GeSi3C3Sn (P1, no. 1) | r²SCAN | cell length a: 3.315 angstrom | b-axis lattice constant: 5.948 angstrom | c-axis length: 11.73 angstrom
CoNi2CuAl4 (R-3m, no. 166), point defect Fe_{Ni}, substituted fraction x = 1/8 | r²SCAN | cell length a: 4.055 angstrom | c-axis length: 19.97 angstrom | ⟨d⟩ from the doped site to its 14 NNs: 2.635 angstrom | atomic volume change ΔΩ/Ω0: -0.157 %
wolframite-type indium orthotantalate, point defect Zn_{In}, substituted fraction x = 1/4 | r²SCAN | cell length a: 4.801 angstrom | b-axis lattice constant: 5.796 angstrom | c-axis length: 5.138 angstrom | ⟨d⟩ from the doped site to its 6 NNs: 2.118 angstrom | atomic volume change ΔΩ/Ω0: -1.483 %
Mg3Cd2HgTe6 (Cm, no. 8) | HSE | cell length a: 17.03 angstrom | b-axis lattice constant: 4.610 angstrom | c-axis length: 10.95 angstrom | ρ: 5.066 g/cc | mean distance to the closest neighbouring atom: 2.810 angstrom | ∠(a, c) of the conventional cell: 105.5 °
Ag4Cu (I4/mmm, no. 139) | r²SCAN | cell length a: 2.858 angstrom | c-axis length: 19.75 angstrom
In3AlPAs3 (Pm, no. 6), point defect Pb_{Al}, substituted fraction x = 1/4 | r²SCAN | cell length a: 7.341 angstrom | b-axis lattice constant: 4.254 angstrom | c-axis length: 7.346 angstrom | ⟨d⟩ from the doped site to its 4 NNs: 2.789 angstrom | atomic volume change ΔΩ/Ω0: 2.822 %
Ti3CrC4 (R-3m, no. 166) | GGA-PBEsol | cell length a: 2.986 angstrom | c-axis length: 29.24 angstrom
CuSbTe (P213, no. 198), point defect I_{Te}, substituted fraction x = 1/8 | r²SCAN | cell length a: 6.571 angstrom | ⟨d⟩ from the doped site to its 4 NNs: 2.903 angstrom | atomic volume change ΔΩ/Ω0: 1.006 %
YAu4Zn3 (R-3m, no. 166), point defect Sc_{Y}, substituted fraction x = 1/4 | r²SCAN | cell length a: 4.413 angstrom | c-axis length: 25.21 angstrom | ⟨d⟩ from the doped site to its 14 NNs: 3.180 angstrom | atomic volume change ΔΩ/Ω0: -1.483 %
inverse Heusler Mn2CoGa (F-43m, no. 216), point defect Zn_{Mn} (next to 4 Co and 4 Mn), substituted fraction x = 1/16 | GGA-PBEsol (remark: doubtful) | cell length a: 5.680 angstrom | ⟨d⟩ from the doped site to its 8 NNs: 2.475 angstrom | atomic volume change ΔΩ/Ω0: 0.853 %
HfMoSb4 (Cm, no. 8) | r²SCAN | cell length a: 10.31 angstrom | b-axis lattice constant: 3.669 angstrom | c-axis length: 8.438 angstrom
L12 ZrPt3 (Pm-3m, no. 221) | r²SCAN | cell length a: 4.024 angstrom | ρ: 17.24 g/cc | mean distance to the closest neighbouring atom: 2.845 angstrom | mean nearest-neighbour (NN) distance of zirconium for a coordination number of 12: 2.846 angstrom; vs observed: a = 3.99 Å (diffraction)
rock-salt zirconium(III) nitride (Fm-3m, no. 225), point defect Li_{Zr}, doped with 6.25% lithium | r²SCAN | cell length a: 4.571 angstrom | ⟨d⟩ from the doped site to its 6 NNs: 2.297 angstrom | atomic volume change ΔΩ/Ω0: -0.972 %
Pb2SnS3, (100) surface slab, ~8 Å thick ({110} of the parent cubic lattice) | rVV10 | cell length a: 4.150 angstrom | b-axis lattice constant: 17.56 angstrom | mean distance to the closest neighbouring atom: 2.764 angstrom | vertical distance between the top and bottom atoms: 6.469 angstrom
Cu2HgSiSe2Te2 (Aem2, no. 39) | r²SCAN | cell length a: 8.434 angstrom | b-axis lattice constant: 8.350 angstrom | c-axis length: 11.58 angstrom | ρ: 6.262 g/cc | mean distance to the closest neighbouring atom: 2.460 angstrom | mean nearest-neighbour (NN) distance of copper for a coordination number of 4: 2.531 angstrom
Pb2As3O6Br (P21/m, no. 11), point defect Sn_{As} (site 1 of 3), substituted fraction x = 1/12 | HSE | cell length a: 8.442 angstrom | b-axis lattice constant: 5.438 angstrom | c-axis length: 10.98 angstrom | ⟨d⟩ from the doped site to its 3 NNs: 2.021 angstrom | atomic volume change ΔΩ/Ω0: 0.902 %
Nb3Si2 (P4/mbm), Sn substituting for Nb (4-fold site), 1 in 18 | r²SCAN | cell length a: 6.751 angstrom | c-axis length: 3.493 angstrom | ⟨d⟩ from the doped site to its 4 NNs: 2.730 angstrom | atomic volume change ΔΩ/Ω0: 0.246 %
cubic stannous telluride, point defect Mg_{Sn}, substituted fraction x = 1/16 | r²SCAN | cell length a: 6.348 angstrom | ⟨d⟩ from the doped site to its 6 NNs: 3.068 angstrom | atomic volume change ΔΩ/Ω0: -1.058 %
Zr6FeSb2 (P31m), Hf substituting for Zr (14-fold site), 1 in 18 | r²SCAN | cell length a: 7.805 angstrom | c-axis length: 3.619 angstrom | ⟨d⟩ from the doped site to its 2 NNs: 2.587 angstrom | atomic volume change ΔΩ/Ω0: -0.206 %
VB2F8 (C2/m, no. 12) | r2SCAN+D3(BJ) | cell length a: 9.452 angstrom | b-axis lattice constant: 5.882 angstrom | c-axis length: 4.794 angstrom | ∠(a, c) of the conventional cell: 101.8 °
MnCo4Ga3 (R-3m, no. 166), point defect Al_{Ga} (14-fold site), substituted fraction x = 1/12 | GGA-PBEsol | cell length a: 4.001 angstrom | c-axis length: 19.64 angstrom | ⟨d⟩ from the doped site to its 14 NNs: 2.611 angstrom | atomic volume change ΔΩ/Ω0: -0.090 %
MgZrNb2O8 (P2, no. 3) | r²SCAN | cell length a: 4.816 angstrom | b-axis lattice constant: 5.701 angstrom | c-axis length: 5.082 angstrom
BaRhIrSn2 (P4/nmm, no. 129) | r²SCAN | cell length a: 4.659 angstrom | c-axis length: 10.75 angstrom | ρ: 9.536 g/cc | mean distance to the closest neighbouring atom: 2.851 angstrom | min. internuclear distance: 2.670 angstrom
magnesium carbodiimide (R-3m, no. 166), point defect Cd_{Mg}, substituted fraction x = 1/8 | r²SCAN | cell length a: 3.302 angstrom | c-axis length: 14.19 angstrom | ⟨d⟩ from the doped site to its 6 NNs: 2.325 angstrom | atomic volume change ΔΩ/Ω0: 2.796 %
Mn2AuC (R-3m, no. 166) | GGA-PBEsol | cell length a: 2.880 angstrom | c-axis length: 19.38 angstrom | ρ: 11.42 g/cc | mean distance to the closest neighbouring atom: 2.154 angstrom | min. internuclear distance: 1.951 angstrom
Hf6VC7 (C2/m, no. 12) | r²SCAN | cell length a: 5.613 angstrom | b-axis lattice constant: 3.241 angstrom | c-axis length: 18.52 angstrom
Ca3CoRhO6 (R-3c, no. 167), point defect In_{Rh}, substituted fraction x = 1/4 | r²SCAN | cell length a: 9.197 angstrom | c-axis length: 10.79 angstrom | ⟨d⟩ from the doped site to its 6 NNs: 2.112 angstrom | atomic volume change ΔΩ/Ω0: 2.029 %
La3Ir2 (R-3, no. 148), point defect Hf_{La} (14-fold site), substituted fraction x = 1/18 | r²SCAN | cell length a: 8.927 angstrom | c-axis length: 17.29 angstrom | ⟨d⟩ from the doped site to its 14 NNs: 3.208 angstrom | atomic volume change ΔΩ/Ω0: -0.976 %
Ag2MnSbSe4 (Pmn21, no. 31) | GGA-PBEsol | cell length a: 8.740 angstrom | b-axis lattice constant: 6.991 angstrom | c-axis length: 6.758 angstrom
CeSeH (P63/mmc, no. 194), point defect Te_{Se}, substituted fraction x = 1/8 | GGA-PBEsol | cell length a: 3.974 angstrom | c-axis length: 7.849 angstrom | ⟨d⟩ from the doped site to its 12 NNs: 3.052 angstrom | atomic volume change ΔΩ/Ω0: 2.195 %
CsNaHgS2 (Cmme, no. 67), point defect In_{Hg}, substituted fraction x = 1/6 | r²SCAN | cell length a: 6.572 angstrom | b-axis lattice constant: 14.94 angstrom | c-axis length: 6.362 angstrom | ⟨d⟩ from the doped site to its 2 NNs: 2.462 angstrom | atomic volume change ΔΩ/Ω0: 1.547 %
RhCoNiAl (I-4m2, no. 119) | r²SCAN | cell length a: 3.739 angstrom | c-axis length: 7.023 angstrom